Simulation summary

rock-salt CaTe (Fm-3m) by DFT (LDA) → me* 0.31 m0
cubic boron monoarsenide (F-43m, #216) by GFN1-xTB (tight binding) → V/N 13.1 Å³ per atom; vs expt.: volume 13.63 Å³/atom (diffraction)
AlIr2Nb (P4/mmm, #123) by DFT-PBEsol → V/N 14.5 Å³ per atom
LaRuSi (P4/nmm, #129) by DFT-PBEsol → unit cell dimension a 4.209 Å, c-axis length 7.037 Å, D_calc 7.142 g/cc, mean NN distance 2.634 Å; vs expt.: a = 4.211, c = 7.078 Å (diffraction)
RbO3Br (R3m), +0.5% biaxial strain in the (0001) plane by BLYP (remark: doubtful: it relaxed to a cell whose proportions differ from the given one's by over 8%) → V/N 20.7 Å³ per atom
GeHfNi (F-43m, #216) by DFT-r2SCAN (remark: without LO-TO splitting) → highest Γ-point phonon frequency 248 cm-1
calcium difluoride (CaF2) (Fm-3m, #225), (001) plane strained biaxially by -3% by r2SCAN+rVV10 → hole effective mass mh* harmonically averaged over directions 1.836 m0
AlCo2Ta (P4/mmm, #123) by DFT-PBEsol → ΔEf -0.41 eV atom⁻¹
TiAlN2 (P4/nmm) by DFT-r2SCAN → D_calc 4.777 g/cc, mean NN distance 2.021 Å, unit cell dimension a 2.920 Å, c-axis length 8.388 Å, average distance from the Ti site to its 6 nearest neighbors 2.108 Å
rock-salt ZnTe (Fm-3m) by DFT-PBEsol → V/N 22.6 Å³ per atom; vs expt.: ZnTe (F-43m): volume 28.08 Å³/atom (diffraction)
AsGa2P (R-3m, #166) by DFT-PBEsol → phonon-limited basal-plane resistivity at 300 K 24.02 μΩ-cm, ρph(300 K) along c 23.81 μΩ-cm, λep 1.198, electron mean free path (EMFP) at 300 K 3.741 nm
AlBAs2 (R3m), at 20 GPa by DFT-PBEsol → wavenumber of the lowest-lying optical phonon at the Brillouin zone centre (negative if imaginary) 44.75 cm-1